{"formula": "Ti2CaS5", "sg": "C2, #5", "xc": "MACE-MPA-0 (machine-learned potential)", "remark": "without LO-TO splitting", "highest zone-center phonon [cm-1]": 441}
{"formula": "Re2NbZr", "sg": "P4/mmm, #123", "case": "+3.38% [100]/[001] shear strain", "xc": "HSEsol", "lowest optical phonon at the zone centre (negative if imaginary) [cm⁻¹]": 129.8}
{"formula": "Pt2Nb", "sg": "Immm, #71", "case": "(001)-plane biaxial strain: +1.6%", "xc": "r2SCAN", "volume [Å³/atom]": 16, "measured": "unstrained Pt2Nb (Immm): volume = 15.60 Å³/atom (diffraction)"}
{"formula": "GaInCu2SeTe3", "sg": "P1, #1", "case": "pressure: 6 GPa", "xc": "M08-SO", "computed smallest direct gap [eV]": 3.076}